{"compound": "AuSbSSe", "space_group": "Amm2, No. 38", "system": "under 0.5 GPa pressure", "method": "PW91", "N(E) within ~0.2 eV of EF [states/eV per atom]": 0.238, "average band velocity magnitude at EF [10⁵ m/s]": 8.074}
{"compound": "MoWSe4", "space_group": "P-6m2, No. 187", "system": "(0001)-plane biaxial strain: -1%", "method": "LDA", "theoretical smallest direct gap [eV]": 1.373, "measured": "unstrained MoWSe4 (alloy, P63/mmc): smallest direct gap = 1.56 eV (optical absorption at room temperature)"}